First-principles data

- Cd<sub>3</sub>Zn<sub>3</sub>C<sub>2</sub>Te<sub>2</sub> (Cmm2, #35): HSE03 theoretical band gap 0.00 eV
- ordered W<sub>0.5</sub>Mo<sub>0.5</sub>S<sub>2</sub> (P-6m2, #187), under uniaxial strain of +1.5% in the [0001] direction, other dimensions fixed: LDA (VWN) theoretical band gap 0.92 eV; vs experimental value: unstrained W0.5Mo0.5S2 (alloy, P63/mmc): band gap 1.4 eV (photoluminescence at ambient conditions)
- Pb<sub>3</sub>S<sub>2</sub>Se (C2/m, #12): HSE03 theoretical band gap 0.80 eV
- LaScHf2O7 (C2), C2 order with 100% unlike pairs: hybrid DFT (HSE06) theoretical band gap 5.74 eV
- RbAgGeF6 (P3m1), +1.6% uniaxial strain along [0001], other dimensions held: DFT-PBE theoretical band gap 2.94 eV
- Sb<sub>2</sub>Se<sub>2</sub>Te (R-3m, #166), uniaxial strain ∥ [1-100]: -0.5%: DFT (LDA) (remark: doubtful: the gap is so narrow that the bands may be crossed or inverted) theoretical band gap 0.07 eV
- 2H delafossite CuAlO<sub>2</sub>, at 5 gigapascals: DFT-PBEsol theoretical band gap 2.06 eV
- Ru<sub>2</sub>Ir (P-3m1, #164): DFT-PBE theoretical band gap 0.00 eV